First-principles data

With r²SCAN, we obtain for CaY3Co4C4 in P-42m a ρ of 5.30 g/cm³, an E_compound − E_competing phases of 57 meV atom⁻¹, an atomisation energy per atom of 5.58 eV per atom and a N(EF) of 0.31 per eV per atom.

Calculations on Ru2Cu4Si in Cmc21 with r²SCAN yield a ρ of 9.45 g/cm³, an E_compound − E_competing phases of 66 meV atom⁻¹, an atomisation energy per atom of 4.81 eV per atom and a N(EF) of 0.49 per eV per atom.

Calculations on Be₁₇Tc₂ in R3̄m, rhombohedral with the RPA on the volume (on r²SCAN's orbitals) yield a RPA equilibrium volume of 8.34 Å³ per atom.

Calculations on Cd₂Ti in P6/mmm, hexagonal (j: 0.0, double counting: fixed, bands: r2scan, kelvin: 600) with r²SCAN+DMFT at 600 K with J = 0 eV and a fixed double counting, paramagnetic yield a PM-state E_gap (DMFT) of 0.0 eV, a DMFT mass enhancement 1/Z of 1.22, a Sommerfeld coefficient γ per formula unit from DMFT of 8.4 mJ/(mol K²), a largest screened local moment along one axis from paramagnetic DMFT of 0.16 μB and a largest instantaneous local magnetic moment along one axis from DMFT of 1.50 μB.

With r²SCAN, we obtain for Ti₃ScMg₂S₈ in R3̄m, rhombohedral (remark: the magnetic order is undecided) a total magnetic moment per atom of 0.00 μB/atom.

With r²SCAN, we obtain for PtNi₃Ta₄B₄(210) in Pm, monoclinic (non-spin-polarized) an E_surf of 2.84 J m-2.

Calculations on Al₂In₃N₅ in Cmc2₁, orthorhombic with r²SCAN yield a ρ of 5.87 g/cm³, an E_compound − E_competing phases of 19 meV atom⁻¹ and an atomisation energy per atom of 4.53 eV per atom.

With r²SCAN, we obtain for Be3P2 in P42/nmc a modulus of rigidity of 77 GPa and an E-modulus of 182 GPa.

With r²SCAN, we obtain for TaHfGa₂N₅ in Pc, monoclinic a formation energy per atom of -1.08 eV per atom.

With r²SCAN+rVV10, we obtain for CuRhRaH₆ in P2₁/c, monoclinic a total magnetic moment per atom of 0.00 μB/atom.

Calculations on EuGe2-type SrGe₂ with r²SCAN yield a bulk elastic modulus of 52 GPa.

Calculations on ZnAuF3 in P42/mmc with r²SCAN yield a formation energy per atom of -1.68 eV per atom.

With r²SCAN+U, we obtain for Tm2Cr2O7 in P21 a ρ of 6.61 g/cm³ and an E_compound − E_competing phases of 86 meV atom⁻¹.

Calculations on ScSbF₆ in P1, triclinic with r²SCAN+rVV10 yield a ρ of 3.93 g/cm³, an E_compound − E_competing phases of 19 meV atom⁻¹ and an atomisation energy per atom of 4.92 eV per atom.

Calculations on Ca₄O₃ in R3̄m, rhombohedral with r²SCAN yield a total magnetic moment per atom of 0.00 μB/atom.

Calculations on CrAlO₄F in P2₁2₁2₁, orthorhombic with r²SCAN+rVV10 yield a calculated Eg of 2.79 eV.

With r²SCAN+rVV10, we obtain for SnS₃ in P1, triclinic a volume per atom of 23.8 Å³ per atom.

With r²SCAN, we obtain for CuMg2InSe4 in I-42m a volume per atom of 25.4 Å³ per atom.

With r²SCAN, we obtain for Y₅C₃P in R3, rhombohedral a formation energy per atom of -0.61 eV per atom.

Calculations on AuMoN in P3m1 with r²SCAN yield a total magnetic moment per atom of 0.00 μB/atom.

With r²SCAN, we obtain for Li2AuF6 in P42/mnm a ρ of 5.21 g/cm³, an E_compound − E_competing phases of 44 meV atom⁻¹ and an atomisation energy per atom of 3.34 eV per atom.

Calculations on MoFeLaSrO₆ in P4̄2c, tetragonal with r²SCAN+U yield a total magnetic moment per atom of 0.00 μB/atom.

Calculations on CoMnFeCrN4 in I-4 with r²SCAN yield a volume per atom of 10.6 Å³ per atom.

With r²SCAN, we obtain for Cr₆Ti₆Ge₃SiSb₂ in P2₁/m, monoclinic a formation energy per atom of -0.37 eV per atom.

Calculations on PtZnO₂ in Pm, monoclinic with r²SCAN yield a ρ of 10.08 g/cm³, an E_compound − E_competing phases of 88 meV atom⁻¹, an atomisation energy per atom of 4.20 eV per atom and a N(EF) of 0.07 per eV per atom.

With r²SCAN, we obtain for FeNiB in Fmmm a total magnetic moment per atom of 0.84 μB/atom.

Calculations on Mn₅O₈ in C2/m, monoclinic with HSE yield a site magnetic moment (max.) of 4.13 μB, a Js of 0.00 T and a min(E_non-FM) − EFM of -17 meV per magnetic atom. Experimentally, it has an ordered moment of 3.8 μB (for Mn, give or take 0.2, the largest of three sites, at 9 K, by neutron diffraction, on a powder).

Calculations on Ag5S3 in P21/m with r²SCAN+rVV10 yield a ρ of 5.98 g/cm³, an E_compound − E_competing phases of 87 meV atom⁻¹ and an atomisation energy per atom of 3.15 eV per atom.

Calculations on MnAg₄O₃S in P1̄, triclinic with r²SCAN+rVV10 yield a calculated Eg of 0.00 eV.

Calculations on Ag₂FeMg in Pmma, orthorhombic with r²SCAN yield a formation energy per atom of -0.04 eV per atom.

Calculations on Al₄Ru₅Fe in P4/mmm, tetragonal with r²SCAN yield a volume per atom of 13.2 Å³ per atom.

Calculations on Cr₂CdS₃(131̄) in Cc, monoclinic with r²SCAN yield an E_surf of 0.51 J m-2.